DFT results

NbTaAg2O6 (No. 146), (11-20) in-plane biaxial strain of -1%
functional: PET-OMAD-S+D3(BJ) (machine-learned potential)
volume per atom: 12 Å3/atom

SiGe (No. 26)
functional: AM05
volume per atom: 22 Å3/atom

Ba2SrHf3O9 (P4/mmm)
functional: PW91
remark: doubtful
directional harmonic mean hole mass ⟨1/mh*⟩⁻¹: 1.262 m_e

SrMn2P4 (Fddd)
functional: GGA-PBE
maximum local spin moment: 0.190 μ_B

TiBiFe2O6 (R3)
functional: r²SCAN
remark: doubtful: it includes the strain energy of another functional's geometry
formation energy per atom: -2.0 eV/atom

D022 TaAl3 (I4/mmm), +1% uniaxial strain along [110]
functional: LDA
DOS near EF (about ±0.2 eV): 0.148 states/eV per atom
total energy per atom referenced to zero strain: 1.547 meV per atom
uniaxial tensile stress (negative in compression): 3.120 GPa

InZnScO4 (No. 160)
functional: GGA-PBEsol
directional harmonic mean hole mass ⟨1/mh*⟩⁻¹: 1.922 m_e
Hill shear modulus: 53.52 GPa
E_Hill: 144.1 GPa
elastic stiffness constant C11: 248.4 GPa
elastic stiffness constant C12: 155.6 GPa

Zn3Cd2S4Se (No. 160), keeping the Mg2Zn3S4Se lattice
functional: GGA-PBE
directional harmonic mean hole mass ⟨1/mh*⟩⁻¹: 0.386 m_e

BiCuNF (No. 156)
functional: r²SCAN
volume per atom: 17 Å3/atom

Al2Pt (No. 139)
functional: GGA-PBE
volume per atom: 15 Å3/atom
lab value: Al2Pt (Fm-3m): volume 17.20 Å³/atom (diffraction)

PbTlBr3 (No. 221), keeping the KPbBr3 lattice
functional: r²SCAN
remark: doubtful
CBM effective mass: 0.63 m_e

Ge2ZrTiO6 (No. 123)
functional: mBJ
remark: doubtful
directional harmonic mean hole mass ⟨1/mh*⟩⁻¹: 1.764 m_e

cotunnite (PbCl2) (Pnma)
functional: GGA-PBEsol
remark: without LO-TO splitting
highest-frequency Γ mode without LO–TO splitting: 220 1/cm

NbRuSr2O6 (No. 123)
functional: SevenNet-0 (machine-learned potential)
remark: without LO-TO splitting
highest-frequency Γ mode without LO–TO splitting: 646 1/cm

GaSb3As4 (No. 160)
functional: GGA-PBE
volumetric mass density: 4.324 g cm⁻³
mean nearest-neighbour distance: 2.637 Å
lattice parameter a: 3.943 Å
unit cell dimension c: 62.86 Å
⟨dNN⟩ (Sb site, 4-fold coordination): 3.023 Å

CoPdSi2 (P21), +1.6% biaxial strain in the (001) plane
functional: PET-OMat-S (machine-learned potential)
volume per atom: 13 Å3/atom

SnCdAs2 (No. 115)
functional: PET-OMat-S (machine-learned potential)
compression modulus: 44 GPa

Ga3PAs2 (Cm), +1% uniaxial strain along [010]
functional: GGA-PBE
maximum distance from As to its first-shell neighbors: 2.510 Å
average Poisson strain: -0.215 %

NaNbSe2 (P63/mmc), +1.2% biaxial strain in the (0001) plane
functional: MACE-MPA-0 (machine-learned potential)
remark: without LO-TO splitting
highest-frequency Γ mode without LO–TO splitting: 269 1/cm

W2LiO4 (No. 227), pressure: 6 GPa
functional: PET-OMAD-S (machine-learned potential)
volume per atom: 10 Å3/atom

ZrHfSi2O8 (No. 119), (110) in-plane biaxial strain of -1.5%
functional: GGA-PBEsol
CBM effective mass: 1.70 m_e

Ag2ClBr (No. 74)
functional: HSE06@PBE
calculated direct gap Eg,dir: 1.962 eV

Au4N3Cl3 (No. 5)
functional: PBE+D4
volume per atom: 18 Å3/atom

β-Si3N4 (P63/m), +2% uniaxial strain along [0001]
functional: HSE
calculated direct gap Eg,dir: 5.681 eV
lab value: unstrained Si3N4 (γ, spinel, Fd-3m): band gap 5.05 eV

Cr2CdSe4 spinel
functional: PET-OMat-S (machine-learned potential)
Hill shear modulus: 23.81 GPa
E_Hill: 63.75 GPa
elastic stiffness constant C11: 88.45 GPa
elastic stiffness constant C12: 54.65 GPa
elastic stiffness constant C44: 29.96 GPa
VRH Poisson's ratio: 0.339

MgO (No. 186), keeping the ZnO lattice
functional: GGA-PBE
compression modulus: 112 GPa
lab value: unstrained MgO (magnesiowustite): bulk modulus 160 GPa (isothermal)

MnGeO3 ilmenite
functional: PBE+U
formation energy per atom: -2.1 eV/atom

CdZnO2 (R3m), +3% uniaxial strain along [0001]
functional: B3LYP
calculated VBM–CBM gap: 1.6 eV

Pt2NbS6 (No. 12)
functional: vdW-DF-cx
volume per atom: 19 Å3/atom

Al2PAs (No. 31)
functional: r2SCAN+D3(BJ)-ATM
remark: without LO-TO splitting
highest-frequency Γ mode without LO–TO splitting: 438 1/cm

InGaN2 (Pmc21), -0.75% uniaxial strain along [010]
functional: GFN1-xTB (tight binding)
lowest optical phonon frequency at Γ (imaginary shown as negative): 68.87 1/cm

In4Se3S (P3m1)
functional: PBE+D3(BJ)
mean nearest-neighbour distance: 2.629 Å
lattice parameter a: 3.992 Å
unit cell dimension c: 16.73 Å
⟨dNN⟩ (In site, 4-fold coordination): 2.670 Å